First-principles data

Compound  Space group  Case  measured  Theory  Remark  Result
orthorhombic ordered W0.5Mo0.5Al2  F222  -  -  SevenNet-l3i5 (machine-learned potential)  without LO-TO splitting  maximum zone-center phonon frequency (no LO-TO splitting) 355 cm-1
monoclinic Y2Sc3N5  C2/m  +3% biaxial strain in the (100) plane, other dimensions held  -  DFT (r2SCAN)  -  mean NN distance 2.275 Å; smallest first-neighbour distance of nitrogen 2.194 Å; longest N bond length in the first coordination shell 2.496 Å
monoclinic ordered Si0.5Ge2.5N4  Pm  +0.5% biaxial strain in the (001) plane  -  HSE06@PBE  -  calculated VBM–CBM gap 4.1 eV
Ge2BiSb3Te8  -  2D sheet  -  DFT (r2SCAN)  -  calculated smallest valence-to-conduction band gap at the same k-point 0.642 eV
monoclinic BaPO3  P2_1/c  +1.5% uniaxial strain along [100]  -  rSCAN  -  directionally averaged hole effective mass (harmonic mean) 3.123 m_e
rhombohedral germanium monosulfide  R3m  +2% uniaxial strain along [0001]  -  DFT (PBEsol)  doubtful  longest Ge bond length in the first coordination shell 2.866 Å
SnSiO4  P21/c  -  -  GLLB-SC  -  electron effective mass 0.35 m_e
ordered BiAsSe1.5Te0.5S  -  2D sheet  -  GLLB-SC  -  calculated smallest valence-to-conduction band gap at the same k-point 1.051 eV
tetragonal RuCuAl2  P4/mmm  -1% biaxial strain in the (100) plane  -  DFT (PBEsol)  -  calculated VBM–CBM gap 0.0 eV
W3MoO12  Cm  at 2.5 GPa  -  CHGNet 0.3.0 (machine-learned potential)  -  mean atomic volume 14 Å^3/atom
monoclinic ordered Mg0.25Cd0.5Zn0.25O  Pm  +3% uniaxial strain along [001]  -  rSCAN  -  calculated VBM–CBM gap 1.0 eV
PbSn3O4  -  2D sheet  -  vdW-DF-cx  -  calculated smallest valence-to-conduction band gap at the same k-point 2.829 eV
Pd  Fm-3m  -  shear modulus = 44.1 GPa (polycrystal, 293 K), Young's modulus = 117 GPa (cold worked), C11 = 234.1 GPa (0 K, low-temperature limit), C12 = 176.04 GPa (single crystal, 300 K)  revPBE  -  density of states within about 0.2 eV of the Fermi energy 2.277 states/eV per atom; ⟨vF⟩ 2.656 10⁵ m/s; VRH shear modulus G 37.69 GPa; Young's modulus (Voigt–Reuss–Hill average) 104.5 GPa; C11 177.2 GPa; C12 141.3 GPa
rock-salt potassium chloride  -  -  band gap = 8.7 eV (single crystal, direct)  PBE+D3  -  calculated smallest valence-to-conduction band gap at the same k-point 5.266 eV
monoclinic zirconium silicate  P2_1/c  -  -  DFT (r2SCAN)  -  average of the 6 shortest interatomic distances from the Zr site 2.090 Å
monoclinic HfSSe  C2/m  -  -  hybrid DFT (HSE06)  -  calculated VBM–CBM gap 1.1 eV